Compound & Space group & measured & Functional & Result \\
\hline
orthorhombic VMn & Cmmm & VMn (Pm-3m): volume 12.19 Å³/atom (diffraction) & r2SCAN & V/N 13.5 Å³/atom \\
orthorhombic ZnPH & Pmn2_1 & - & r2SCAN & density ρ 3.02 g/cm3; signed distance to the hull of all other phases (positive above) 64 meV per atom \\
Cu3Mg4HfO12 & Im-3 & - & PBEsol & ΔH_f -1.56 eV atom⁻¹ \\
rhombohedral RbBS2 & R-3c & - & r2SCAN & density ρ 2.42 g/cm3; signed distance to the hull of all other phases (positive above) -43 meV per atom; energy of cohesion 4.24 eV atom⁻¹ \\
orthorhombic Mg2TcO4 & Imm2 & - & PBE & magnetic moment 0.00 μ_B/atom \\
cubic BaAl3Ge3 & Pm-3n & - & r2SCAN & density ρ 4.12 g/cm3; signed distance to the hull of all other phases (positive above) 74 meV per atom; energy of cohesion 3.77 eV atom⁻¹; total density of states (TDOS) at E_F 0.14 per eV per atom \\
rhombohedral NaMnCl3 (sodium manganese trichloride) & R-3 & volume 23.36 Å³/atom (diffraction) & r²SCAN+U & V/N 23.4 Å³/atom \\
rhombohedral Al2GeVO6 & R-3 & - & r2SCAN & V/N 9.3 Å³/atom \\
Na2Mg3C6Cl8 & C2/m & - & r²SCAN+rVV10 & magnetic moment 0.00 μ_B/atom \\
monoclinic Ti5S8 & C2/m & - & r2SCAN & density ρ 3.49 g/cm3; signed distance to the hull of all other phases (positive above) 1 meV per atom; energy of cohesion 5.23 eV atom⁻¹; total density of states (TDOS) at E_F 0.47 per eV per atom \\
rhombohedral GdNiPtZn3 & R3m & - & r²SCAN+rVV10 & density ρ 11.21 g/cm3; energy of cohesion 3.94 eV atom⁻¹; total density of states (TDOS) at E_F 0.597 per eV per atom \\
tetragonal SrAl2ThO6 & I4/mmm & - & PBEsol & ΔH_f -3.34 eV atom⁻¹ \\